Simulation summary

KH<sub>4</sub>F<sub>5</sub> (space group I4<sub>1</sub>/a, no. 88)
functional: r2SCAN+rVV10
volume: 11.9 Å³/atom

Ta<sub>4</sub>UN<sub>5</sub> (space group R-3m, no. 166)
functional: r²SCAN
formation energy: -1.29 eV/atom

CoO2 (space group Pa-3)
functional: r²SCAN
density: 6.41 g/cm³
energy above competing phases: 114 meV/atom
cohesive energy: 4.47 eV/atom
states at Fermi level: 0.08 per eV per atom

FeGaAl (space group Fdd2)
functional: r²SCAN
density: 6.40 g/cm³
energy above competing phases: 48 meV/atom
cohesive energy: 3.83 eV/atom

LaEu2Pt7B2 (space group R-3m)
functional: r²SCAN
bulk modulus: 155 GPa

Ag<sub>4</sub>BaTeSe<sub>2</sub> (space group R-3m, no. 166)
functional: HSE
computed least direct gap: 0.43 eV

PtAcSb (space group F-43m, no. 216)
functional: r2SCAN+rVV10
formation energy: -1.15 eV/atom

LuFe2P2 (space group I4/mmm)
functional: GGA-PBE
volume: 13.4 Å³/atom

In<sub>2</sub>PtBa (space group Cmcm, no. 63)
functional: GGA-PBE
net magnetic moment: 0.00 μB/atom

TiKF<sub>4</sub> (space group P4/mmm, no. 123)
functional: r2SCAN+rVV10
volume: 16.4 Å³/atom

Ni<sub>3</sub>PbS<sub>2</sub> (space group R-3m, no. 166)
functional: r²SCAN
volume: 18.8 Å³/atom

Cr<sub>5</sub>As<sub>3</sub> (space group Pnma, no. 62)
functional: r2SCAN+rVV10
formation energy: -0.20 eV/atom

TaScCo<sub>2</sub>N<sub>4</sub> (space group P-3m1, no. 164)
functional: r2SCAN+rVV10
net magnetic moment: 0.00 μB/atom

V5Ge3 (space group I4/mcm)
functional: r²SCAN
largest atomic moment: 1.05 μB
magnetisation: 0.00 T
size of the spin polarisation at Fermi level: 0.0 %
lead of parallel spins over the best other order: -20 meV per magnetic atom

Cs2AgCrCl6 (space group R-3m)
functional: GGA-PBE
largest atomic moment: 2.73 μB
magnetisation: 0.12 T
lead of parallel spins over the best other order: 0.0 meV per magnetic atom

KLaF4 (space group Pnma)
functional: r2SCAN0
formation energy: -4.13 eV/atom

ordered Hg<sub>0.8</sub>Cd<sub>0.2</sub>O (space group C2, no. 5)
functional: r2SCAN+rVV10
shear modulus: 8 GPa
Young's modulus: 24 GPa

NbTi<sub>2</sub>Mg<sub>2</sub>N<sub>5</sub> (space group I4<sub>1</sub>/a, no. 88)
functional: r²SCAN
bulk modulus: 242 GPa

NiFe<sub>2</sub>Si (space group F-43m, no. 216)
functional: r²SCAN
largest atomic moment: 2.90 μB
magnetisation: 1.42 T
size of the spin polarisation at Fermi level: 20 %
lead of parallel spins over the best other order: 65 meV per magnetic atom
experiment: saturation moment per atom 1.025 μB (inverse Heusler, Hg2CuTi type, SQUID magnetometry)

AlLiSiS<sub>4</sub> (space group I-4, no. 82)
functional: HSE
volume: 21.4 Å³/atom

BeK<sub>2</sub>ICl<sub>3</sub> (space group P2<sub>1</sub>, no. 4)
functional: G0W0 with the Bethe-Salpeter equation (from r2SCAN)
computed optical gap by G0W0 and the Bethe-Salpeter equation: 6.31 eV
energy of the lowest direct exciton by G0W0 and the Bethe-Salpeter equation: 6.34 eV
computed binding energy of the exciton that the optical gap counts: 1.01 eV

BiCs<sub>2</sub>SbSe<sub>4</sub> (space group P2<sub>1</sub>, no. 4)
functional: r2SCAN+rVV10
density: 5.28 g/cm³
energy above competing phases: 20 meV/atom
cohesive energy: 3.08 eV/atom

PdLi<sub>2</sub>GeO<sub>4</sub> (space group P4/nmm, no. 129), spin-unpolarized
functional: r²SCAN
bulk modulus: 86 GPa

Co<sub>3</sub>Cs<sub>2</sub>F<sub>12</sub> (space group C2/m, no. 12)
functional: r2SCAN+U
formation energy: -2.31 eV/atom

SiB<sub>2</sub>O<sub>5</sub> (space group Cc, no. 9)
functional: HSE
computed band gap: 7.16 eV

Lu4Zr3O12 (space group P-1)
functional: HSE
computed least direct gap: 5.97 eV

MoBr<sub>2</sub>F (space group Immm, no. 71)
functional: r2SCAN+rVV10
density: 4.76 g/cm³
cohesive energy: 3.80 eV/atom

MoHfO<sub>5</sub> (space group P2<sub>1</sub>/c, no. 14)
functional: r²SCAN
formation energy: -2.77 eV/atom

CrO<sub>2</sub> (chromium dioxide) (space group I4<sub>1</sub>/amd, no. 141)
functional: r2SCAN+U
density: 4.45 g/cm³
states at Fermi level: 0.241 per eV per atom
experiment: CrO2 (tetragonal, P42/mnm): density 4.89 g/cm³ (298 K)

BaLiP<sub>7</sub> (space group R3m, no. 160)
functional: r²SCAN
density: 2.44 g/cm³
energy above competing phases: 113 meV/atom
cohesive energy: 3.48 eV/atom

PdTiGe (space group P2<sub>1</sub>/m, no. 11)
functional: r²SCAN
density: 8.10 g/cm³
energy above competing phases: 7 meV/atom
cohesive energy: 4.95 eV/atom
states at Fermi level: 0.34 per eV per atom

NiSr<sub>2</sub>SbO<sub>6</sub> (space group I4/m, no. 87)
functional: r²SCAN
remark: the magnetic order is undecided
net magnetic moment: 0.00 μB/atom